Computed values

At the PBE level, BaFe₂O₄ (I4̄, #82) shows a calculated density of 4.25 g cm⁻³, a decomposition energy (negative if stable) of 42 meV per atom and a cohesive energy E_c of 5.28 eV per atom. As measured, BaFe2O4 (hexagonal, P63/mmc) has a density of 4.78 g/cm³ (298 K, X-ray).

According to r2SCAN+D4, P₂O₂Cl₂F₂ (P2₁/m, #11) has a calculated density of 2.17 g cm⁻³ and a decomposition energy (negative if stable) of 39 meV per atom.

According to PBE, KB₂H₇ (I4̄, #82) has a magnetic moment per atom of 0.00 μB/atom.

According to r2SCAN, Cu2ZrIn (Fm-3m) has a calculated band gap of 0.00 eV.

At the HSE06 level, CuP₂ (P2₁/c, #14) shows a V/N of 16.7 Å³/atom. Measurements on it find a volume of 16.14 Å³/atom (diffraction).

At the PBE+U level, Mn₅O₈ (C2/m, #12) shows a maximum local magnetic moment of 4.13 Bohr magnetons, a magnetization of 1.53 T and an energy of the lowest non-ferromagnetic order relative to the ferromagnetic state of 15 meV per magnetic atom. In the lab, it shows an ordered moment of 3.8 μB (for Mn, 9 K, neutron powder diffraction).

At the r2SCAN+rVV10 level, TiTaS (P4/nmm, #129) shows a V/N of 16.7 Å³/atom.

At the r2SCAN level, BaPbBeO4 (Pnma) shows a calculated density of 6.73 g cm⁻³ and a cohesive energy E_c of 5.00 eV per atom.

According to PBE, Na₃MoCl₆ (P3̄1c, #163) has a V/N of 26.0 Å³/atom. As measured, it has a volume of 25.05 Å³/atom (293 K, diffraction).

According to r2SCAN+rVV10, LiCuO2 (C2/c) has a magnetic moment per atom of 0.00 μB/atom.

At the r2SCAN level, NaBiF6 (R-3) shows a magnetic moment per atom of 0.00 μB/atom.

According to r2SCAN+U, Tl₄Ti₃F₁₃ (I4̄m2, #119) (remark: the magnetic order is undecided) has a maximum local magnetic moment of 0.72 Bohr magnetons, a magnetization of 0.10 T and an energy of the lowest non-ferromagnetic order relative to the ferromagnetic state of 0.0 meV per magnetic atom.

According to r2SCAN+rVV10, LaIrSe2S (Pnma) has a formation enthalpy of -1.40 eV per atom.

At the r2SCAN+U level, Mn₃Fe₂SiO₈ (Imm2, #44) shows a calculated density of 4.72 g cm⁻³.

According to r2SCAN, Th3Pd5-type Er₃Si₅ has a V/N of 19.0 Å³/atom.

According to r2SCAN+U, ZnCrF₆ (R3̄, #148) has a V/N of 11.9 Å³/atom.

At the r2SCAN+D4 level, Al₂TaO₅F (C2/m, #12) shows a formation enthalpy of -3.33 eV per atom.

According to r2SCAN+U+rVV10, CsTiCl₄ (Amm2, #38) has a formation enthalpy of -2.03 eV per atom.

According to G₀W₀@r2SCAN (without spin-orbit coupling, for such light atoms), Li3VO4 (Pmn21) has a smallest direct bandgap in single-shot GW (G₀W₀) with spin–orbit effects of 7.05 eV and a calculated direct QP gap minus fundamental QP gap (G_0W_0, SOC included) of 0.07 eV.

At the r2SCAN level, SrVN2 (P4/nmm) (no spin) shows a V/N of 13.7 Å³/atom.

According to rev-vdW-DF2, As₂O₃ (R3m, #160) has a magnetic moment per atom of 0.00 μB/atom.

According to r2SCAN+U, Lu2FeO4 (I41/amd) has a formation enthalpy of -3.11 eV per atom.

At the r2SCAN+rVV10 level, RbSnI3 (P213) shows a magnetic moment per atom of 0.00 μB/atom.

According to r2SCAN+U+rVV10, Ca2MnFeO5 (Pnma) has a maximum local magnetic moment of 3.66 Bohr magnetons, a magnetization of 0.00 T and an energy of the lowest non-ferromagnetic order relative to the ferromagnetic state of -122 meV per magnetic atom.

According to r2SCAN+rVV10, TlAlCrF₇ (Cmcm, #63) has a shear modulus of elasticity of 35.4 GPa and an E-modulus of 87.3 GPa.

According to PBE, K₂SiH₆ (P3̄m1, #164) has a magnetic moment per atom of 0.00 μB/atom.

According to r2SCAN, Li2Fe2OSe3 (Pc) has a calculated density of 4.07 g cm⁻³, a decomposition energy (negative if stable) of 27 meV per atom and a cohesive energy E_c of 3.91 eV per atom.

At the HSE06 level, Ra₂MgUO₆ (R3̄m, #166) shows a calculated band gap of 3.76 eV.

At the r2SCAN+rVV10 level, BaZnAl (Pnma, #62) shows a formation enthalpy of -0.23 eV per atom.

At the vdW-DF2 level, PH₄Cl (F4̄3m, #216) shows a magnetic moment per atom of 0.00 μB/atom.

At the PBE level, LiBaInP₂ (C2/c, #15) shows a magnetic moment per atom of 0.00 μB/atom.

According to r2SCAN+rVV10, Pb₄SBr₆ (Imm2, #44) has a V/N of 30.5 Å³/atom.